Simulation summary

DFT (r2SCAN) predicts that the (10-12) AlB2-type ThAl<sub>2</sub> surface has a surface energy of 1.57 J/m².
DFT (r2SCAN) gives the (110) CaPd<sub>5</sub>Ge<sub>2</sub> surface in Immm a surface energy of 1.19 J/m².
DFT (r2SCAN) gives Ni21Sn2B6 in Fm-3m a formation energy of -0.26 eV per atom.
DFT (r2SCAN) predicts that KAsClF3 in Pbca has a formation energy of -2.28 eV per atom.
r2SCAN+rVV10 gives Co<sub>2</sub>Ga<sub>2</sub>Ge in P-3m1 a bulk modulus of 169 GPa.
DFT (r2SCAN) gives YIn<sub>3</sub>N<sub>4</sub> in Cm a formation energy of -0.47 eV per atom.
DD-r2SCANH predicts that K2NiF4-type Ca2SiO4 in I4/mmm has a calculated band gap of 7.61 eV.
DFT (r2SCAN) predicts that the (010) Bi<sub>2</sub>O<sub>2</sub>S surface in Pnnm has an ionization energy of 5.68 eV.
hybrid DFT (HSE06) predicts that Cs<sub>12</sub>FeIr<sub>3</sub>F<sub>28</sub> in Immm has a density of 4.81 g/cm³ and an energy above competing phases of 3 meV/atom.
r2SCAN, against HSE06's band edges predicts that Hg on Al's site in wurtzite AlN in P63mc has a defect's donor level, below the conduction-band bottom of 4.80 eV, a defect's acceptor level, above the valence-band top of 1.52 eV and a defect's deepest level, from the nearer band edge of 1.52 eV.
r2SCAN+rVV10 gives alpha-Sr3(PO4)2 in R-3m a density of 4.59 g/cm³, an energy above competing phases of -63 meV/atom and a cohesive energy of 5.96 eV/atom. As measured, it has a density of 4.53 g/cm³ (trigonal).
HSE06+D3 gives HgTe in P3<sub>2</sub>21 a volume of 29.2 Å³ per atom. Experimentally, HgTe (F-43m) has a volume of 33.70 Å³/atom (diffraction).
r2SCAN+rVV10 gives luzonite-type InGa3P4 in P-43m a magnetic moment of 0.00 μB per atom.
DFT (r2SCAN) gives Fe<sub>6</sub>Ga<sub>2</sub>Al in P-3m1 a magnetic moment of 1.64 μB per atom.
hybrid DFT (HSE06) gives La2SiO5 in P21/c (remark: without LO-TO splitting) a highest zone-center phonon of 1010 cm⁻¹.
revTPSS gives La2NiGa in P21/m a magnetic moment of 0.00 μB per atom.
r2SCAN+U, scaled to measurement gives Mg<sub>2</sub>CdZnSe<sub>4</sub> in I-42m an energy of Mn²⁺'s emission from r2SCAN+U of 2.27 eV.
r2SCAN+rVV10 predicts that the (001) Pt<sub>5</sub>S<sub>4</sub> surface in P2<sub>1</sub>/c has a work function of 5.53 eV.
hybrid DFT (HSE06) gives Ba<sub>3</sub>W<sub>2</sub>O<sub>9</sub> in R-3c a calculated least direct gap of 5.07 eV and a calculated band gap with spin-orbit coupling of 4.97 eV.
DFT (r2SCAN) predicts that the (332) Ta<sub>4</sub>NiB surface in P4/nbm (NSP calculation) has a surface energy of 2.91 J/m².
DFT (PBEsol) predicts that TlPd2Se3 in P-3m1 has a bulk modulus of 38 GPa.
DFT (r2SCAN) predicts that α-quartz SiO2 in P3221 has a shear modulus of 44 GPa and a Young's modulus of 96 GPa. In the lab, SiO2 (P3221) shows a shear modulus of 45 GPa (quartz) and a Young's modulus of 76 GPa (quartz, single crystal, whisker, tensile along whisker axis).
DFT (r2SCAN) predicts that a magnesium interstitial (Mg<sub>i</sub>) in Sr<sub>4</sub>Bi<sub>6</sub>O<sub>19</sub> in I23 (remark: with one Bi atom pushed out of its site) has a voltage for one added Mg atom of 2.53 V and a volume that one added Mg atom takes up of 6.4 Å³.
DFT (r2SCAN) gives Sr<sub>4</sub>Nb<sub>5</sub>O<sub>15</sub> in C2/c a density of 5.46 g/cm³, an energy above competing phases of 1 meV/atom, a cohesive energy of 6.54 eV/atom and a states at Fermi level of 0.21 per eV per atom.